Simulation summary

Ti3Al in P63/mmc, +1% uniaxial strain along [0001] by WC → mean atomic volume 16 Å³/atom [experimental value: unstrained Ti3Al (P63/mmc): volume 16.72 Å³/atom (300 K, diffraction)]
MnP-type NiSi in Pnma, -1.6% biaxial strain in the (001) plane by PBEsol → mean atomic volume 12 Å³/atom [experimental value: unstrained NiSi (Pnma): volume 12.15 Å³/atom (diffraction)]
MoNbN2 in P4/mmm by PBEsol → mean atomic volume 10 Å³/atom
MgSnN$_2$ in R3m, rhombohedral by SCAN → mean atomic volume 14 Å³/atom
HfTaC$_2$ in P4/mmm, tetragonal by rev-vdW-DF2 → mean atomic volume 12 Å³/atom
Al$_2$GaP$_3$ in Cc, monoclinic, -1.5% biaxial strain parallel to (001) by PBEsol → mean atomic volume 20 Å³/atom
rock-salt InSb by MACE-MPA-0 (machine-learned potential) → mean atomic volume 29 Å³/atom [experimental value: InSb (F-43m): volume 34.12 Å³/atom (diffraction)]
Ge$_{11}$Si$_3$ in Cm, monoclinic by GFN1-xTB (tight binding) → mean atomic volume 24 Å³/atom
cubic double perovskite Ba$_2$YTaO$_6$ by PBE → mean atomic volume 15 Å³/atom
AgCd2AlTe4 in P1 by MACE-MPA-0 (machine-learned potential) → mean atomic volume 35 Å³/atom
TiNb$_2$MoN$_4$ in P3m1, trigonal, +1% biaxial strain parallel to (11-20) by PBE → mean atomic volume 11 Å³/atom
ordered Si$_{0.5}$Ge$_{0.25}$Sn$_{0.25}$ in R3m, rhombohedral by GFN1-xTB (tight binding) → mean atomic volume 25 Å³/atom
KLiH2O2 in Pm by PBE → mean atomic volume 13 Å³/atom
ZrMoSi$_2$ in Pmmm, orthorhombic by PET-OMAD-S (machine-learned potential) → mean atomic volume 16 Å³/atom
ordered Cd$_{0.75}$Mg$_{0.25}$Se in Cmmm, orthorhombic by PET-OMat-S (machine-learned potential) → mean atomic volume 23 Å³/atom
fluorite-type CoSi2 in Fm-3m, +3% uniaxial strain along [110] by MACE-MPA-0 (machine-learned potential) → mean atomic volume 13 Å³/atom [experimental value: unstrained CoSi2 (Fm-3m): volume 12.87 Å³/atom (diffraction)]
KZnLaH$_6$ in P3m1, trigonal by PBE → mean atomic volume 11 Å³/atom
TiMo$_3$S$_4$Se$_4$ in Pmm2, orthorhombic, +2% biaxial strain parallel to (010) by GFN1-xTB (tight binding) (remark: doubtful: it relaxed to a cell whose proportions differ from the given one's by over 8%) → mean atomic volume 19 Å³/atom
Au7Cu3 in C2, -3% biaxial strain in the (100) plane by SevenNet-l3i5 (machine-learned potential) → mean atomic volume 16 Å³/atom
B2 CeMg in Pm-3m by PBE → mean atomic volume 28 Å³/atom [experimental value: volume 29.61 Å³/atom (diffraction)]
GeSc$_2$SeTe$_3$ in Imm2, orthorhombic, uniaxially strained by +1.6% along [010] by PBEsol → mean atomic volume 27 Å³/atom
ordered Sn$_{0.5}$Ge$_{0.5}$O$_2$ in P2$_1$/c, monoclinic, -0.75% biaxial strain parallel to (100) by PBE → mean atomic volume 11 Å³/atom
rock-salt ScN in Fm-3m, cubic by SCAN → mean atomic volume 11 Å³/atom [experimental value: volume 10.94 Å³/atom (diffraction)]
ZnSiN$_2$ in P3m1, trigonal by PET-MAD-S 1.6 (machine-learned potential) → mean atomic volume 10 Å³/atom